DFT results

MgPtNiIn [F-43m], +1% uniaxial strain along [111] / vdW-DF3-opt2 / volume per atom: 15.7 Å³ per atom
tetragonal Al4Ca2LiZn3 [P-4m2, No. 115] / HSE06 (remark: doubtful) / electronic density of states near the Fermi level (within about 0.2 eV): 0.327 states/eV per atom
tetragonal Bi2Ca2CsK [P4mm, No. 99] / r2SCAN (remark: doubtful) / orientationally averaged effective hole mass (harmonic average): 2.651 m₀
orthorhombic AlMg5Ni6 [Immm, No. 71] / mBEEF (remark: doubtful: it includes the strain energy of another functional's geometry) / heat of formation: -0.29 eV per atom
tetragonal Fe7Mn3Ni3Pd [P4mm, No. 99] / PBEsol (remark: doubtful) / electronic density of states near the Fermi level (within about 0.4 eV): 1.026 states/eV per atom / near-E_F spin polarization: -15.08 % / Voigt–Reuss–Hill shear modulus: 119.7 GPa / VRH Young's modulus: 300.8 GPa / c11: 444.1 GPa / c12: 32.43 GPa
C6H8N2O2 [P21/c], at 4.5 GPa / r2SCAN+D3(BJ) / volume per atom: 7.1 Å³ per atom [measured: C6H8N2O2 (P21/c) at ambient pressure: volume 9.31 Å³/atom (293 K, diffraction)]
hexagonal BaHgSi [P63/mmc, No. 194] / r2SCAN / c33: 65.03 GPa / c44: 28.26 GPa / Poisson's ratio (Hill): 0.230 / v_L (polycrystal): 3.571 km/s / isotropic aggregate V_S: 2.116 km/s / θ_D from the mean sound velocity: 225.3 K
tetragonal ordered Mg0.6Hg0.4Se [I-4m2, No. 119] / LAK / orientationally averaged effective hole mass (harmonic average): 0.455 m₀